Calculations on Ca4PrO(BO3)3 (space group Cm) with HSE06 hybrid DFT yield an average volume per atom of 13 Å³ per atom. Measurements on Ca4PrO(BO3)3 (Cm) find a volume of 13.05 Å³/atom (296 K, diffraction).
Calculations on AgTlTe2 (space group I-4m2, tetragonal) with r2SCANh yield an average volume per atom of 30 Å³ per atom. In the lab, it shows a volume of 29.23 Å³/atom (diffraction).
With revPBE+D3, we obtain for AlNdGe (space group I41md, tetragonal) an average volume per atom of 21 Å³ per atom.
With r2SCAN meta-GGA, we obtain for FeB-type hafnium monosilicide (space group Pnma, orthorhombic) an average volume per atom of 17 Å³ per atom. In experiments on it, the volume is 16.97 Å³/atom (diffraction).
With vdW-DF2, we obtain for ThCr2Si2-type Pd2LaAs2 an average volume per atom of 22 Å³ per atom.
Calculations on monoclinic double perovskite NbYbSr2O6 with B3LYP yield an average volume per atom of 14 Å³ per atom. In experiments on NbYbSr2O6 (P21/c), the volume is 13.83 Å³/atom (295 K, diffraction).
Calculations on tetragonal Nb5Ge3 with HSE06 hybrid DFT yield an average volume per atom of 16 Å³ per atom.
With r2SCANh, we obtain for HgBaS2 (space group Pmc21, orthorhombic) an average volume per atom of 28 Å³ per atom. Experimentally, it has a volume of 27.86 Å³/atom (296 K, diffraction).